With r2SCAN, we obtain for orthorhombic intermetallic Ti5Nb3 in Pmm2, #25 a volume per atom of 17.7 Å³/atom.
Calculations on GdScSi in I4/mmm with r2SCAN yield a volume per atom of 23.2 Å³/atom.
Calculations on triclinic In2SiS3 in P-1, #2 with HSE06 yield a volume per atom of 28.2 Å³/atom.
Calculations on hexagonal V3GaC2 (vanadium gallium carbide) in P63/mmc, #194 with r2SCAN yield a volume per atom of 10.8 Å³/atom.
With r2SCAN, we obtain for hexagonal HgTi3N2 (mercury titanium nitride) in P63/mmc, #194 a volume per atom of 12.6 Å³/atom.
When Tl2B2Se7 (C2/c) is measured, the volume is 25.43 Å³/atom (diffraction). Calculations on monoclinic Tl2B2Se7 in C2/c, #15 with HSE06+D3 yield a volume per atom of 25.5 Å³/atom.
Calculations on orthorhombic intermetallic Mg3NbRh4 in Pmmm, #47 with r2SCAN yield a volume per atom of 15.2 Å³/atom.
Calculations on orthorhombic V3SiN in Cmcm, #63 with r2SCAN yield a volume per atom of 11.2 Å³/atom.
As measured, LiAuS (Fddd) has a volume of 18.69 Å³/atom (153 K, diffraction). With r2SCAN, we obtain for orthorhombic LiAuS (lithium gold sulfide) in Fddd, #70 a volume per atom of 19.1 Å³/atom.
With r2SCAN, we obtain for hexagonal Cu6ZnSi (copper zinc silicide) in P-6m2, #187 a volume per atom of 11.7 Å³/atom.
With r2SCAN, we obtain for Mg4Cu in P4/nbm a volume per atom of 21.0 Å³/atom.
With r2SCAN, we obtain for Cu2Ga2Te3S in C2 a volume per atom of 24.9 Å³/atom.
With r²SCAN+U, we obtain for monoclinic GaV3O8 (gallium vanadium oxide) in Cm, #8 a volume per atom of 11.4 Å³/atom.
Calculations on rhombohedral V5Ga2C3 (vanadium gallium carbide) in R-3m, #166 with r2SCAN yield a volume per atom of 11.2 Å³/atom.
As measured, BaAu (Pnma) has a volume of 32.83 Å³/atom (diffraction). With r2SCAN, we obtain for BaAu in Pnma a volume per atom of 33.5 Å³/atom.
In experiments on GaTaCo2 (Fm-3m), the volume is 12.99 Å³/atom (diffraction). Calculations on Heusler GaTaCo2 with r2SCAN yield a volume per atom of 12.9 Å³/atom.
With r²SCAN+rVV10, we obtain for NaAlTe2 in I4/mcm a volume per atom of 28.7 Å³/atom.
Calculations on CaScSb in P4/nmm with r2SCAN yield a volume per atom of 27.4 Å³/atom.
Calculations on monoclinic RuZnLaSrO6 in Pc, #7 with r2SCAN yield a volume per atom of 12.4 Å³/atom.
Calculations on hexagonal MnP2O7 in P63/m, #176 with r²SCAN+U yield a volume per atom of 12.2 Å³/atom.
Experiment gives IrNb3 (Pm-3n) a volume of 16.92 Å³/atom (diffraction). With r2SCAN, we obtain for A15 IrNb3 a volume per atom of 17.1 Å³/atom.
With r2SCAN, we obtain for tetragonal CsRu2As2 (cesium ruthenium arsenide) in I4/mmm, #139 a volume per atom of 24.4 Å³/atom.
Calculations on tetragonal ZnNi2O4 (zinc nickel oxide) in I41/a, #88 with r²SCAN+U yield a volume per atom of 9.8 Å³/atom.
With r2SCAN, we obtain for orthorhombic SrRhGe2 (strontium rhodium germanide) in Cmcm, #63 a volume per atom of 21.1 Å³/atom.